{"compound": "LiSb3O8", "space_group": "P21/c", "method": "DFT-r2SCAN", "average electron effective mass [m_e]": 0.32}
{"compound": "Cd2SnS3", "space_group": "C2/m", "system": "Immm order", "method": "DFT-r2SCAN", "unit-cell parameter a [Å]": 6.881, "b-axis lattice constant [Å]": 11.73, "cell parameter along the c axis [Å]": 3.926, "D_calc [g/cm3]": 5.609, "average distance from each atom to its closest neighbor [Å]": 2.728}
{"compound": "BaV3O8", "space_group": "P21/m", "method": "DFT-r2SCAN", "net spin moment [μB per atom]": 0.08}
{"compound": "Ta2BSe2", "space_group": "R-3m", "method": "optB88-vdW", "computed bandgap energy [eV]": 0.00}
{"compound": "Mg4PtCu3", "space_group": "P4/mmm", "method": "SevenNet-0 (machine-learned potential)", "shear modulus (VRH average) [GPa]": 19.32, "isotropic Young's modulus in the Voigt–Reuss–Hill (VRH) scheme [GPa]": 53.73, "C11 [GPa]": 124.9, "C12 [GPa]": 39.14, "C13 [GPa]": 79.93, "C33 [GPa]": 88.36}
{"compound": "SrSc2HfO6", "space_group": "P-6m2", "method": "PET-OMat-S (machine-learned potential)", "atomic volume [Å3/atom]": 14.5}
{"compound": "LiPrS2", "space_group": "R-3m", "method": "TM", "computed bandgap energy [eV]": 0.00}
{"compound": "PbGe2SeTe2", "space_group": "I4/mmm", "method": "MACE-MPA-0 (machine-learned potential)", "E_form [eV atom⁻¹]": -0.23}
{"compound": "Pt5Cu", "space_group": "P-6m2", "method": "HISS", "computed bandgap energy [eV]": 0.00}
{"compound": "Ti5Pt", "space_group": "Cmmm", "system": "+3% uniaxial strain along [010], other dimensions held", "method": "DFT-r2SCAN", "density of states within about 0.2 eV of the Fermi energy [states/eV per atom]": 1.115, "energy relative to the unstrained structure [meV/atom]": 8.126, "uniaxial tensile stress (negative in compression) [GPa]": 6.232}
{"compound": "Pt3Pb3Se5Te", "space_group": "P3m1", "method": "DFT-HSE06", "density of states within about 0.4 eV of the Fermi energy [states/eV per atom]": 0.348}
{"compound": "C4Si", "space_group": "R3m", "system": "uniaxial strain ∥ [0001]: +1.2%", "method": "DFT-r2SCAN", "computed bandgap energy [eV]": 1.58}
{"compound": "Ru2RhAl3", "space_group": "P4/mmm", "method": "DFT-PBEsol", "computed bandgap energy [eV]": 0.00}
{"compound": "Ba3FeTa2O9", "space_group": "P-3m1", "system": "biaxially strained by +3% in the (0001) plane", "method": "DFT-HSE06", "computed bandgap energy [eV]": 2.33}
{"compound": "Au2In2Sb", "space_group": "P-3m1", "system": "biaxially strained by -1% in the (0001) plane", "method": "DFT-PBEsol", "atomic volume [Å3/atom]": 23.4}
{"compound": "Li2WF6", "space_group": "P-31m", "system": "P-31m order with 33% unlike pairs", "method": "PET-MAD-S 1.6 (machine-learned potential)", "atomic volume [Å3/atom]": 10.5}
{"compound": "GaY3N4", "space_group": "Imm2", "method": "TASK", "computed bandgap energy [eV]": 1.44}
{"compound": "MgCd5ZnTe7", "space_group": "R3m", "system": "uniaxial strain ∥ [11-20]: +2%", "method": "DFT-r2SCAN", "average lateral strain [%]": -0.666}
{"compound": "SrSnSb2O8", "space_group": "C2/m", "method": "DFT-r2SCAN", "remark": "doubtful", "direction-averaged hole mass mh (harmonic mean) [m_e]": 2.644}
{"compound": "C15 LuNi2", "method": "AM05", "atomic volume [Å3/atom]": 14.1, "expt.": "volume 14.81 Å³/atom (diffraction)"}
{"compound": "Cd5Zn2Se7", "space_group": "R3m", "method": "DFT-HSE06", "computed Eg (direct) [eV]": 1.590}
{"compound": "VSi", "space_group": "Fm-3m", "method": "DFT-HSE06", "computed bandgap energy [eV]": 0.00}
{"compound": "Zr2W3TiC6", "space_group": "P4mm", "method": "DFT (LDA)", "remark": "doubtful: it includes the strain energy of another functional's geometry", "E_form [eV atom⁻¹]": -0.40}
{"compound": "SrCd2Cl6", "space_group": "C2/m", "method": "DFT-HSE06", "D_calc [g/cm3]": 3.305, "average distance from each atom to its closest neighbor [Å]": 2.619, "unit-cell parameter a [Å]": 13.57, "b-axis lattice constant [Å]": 5.074, "cell parameter along the c axis [Å]": 9.223, "β (conventional cell) [°]": 123.8}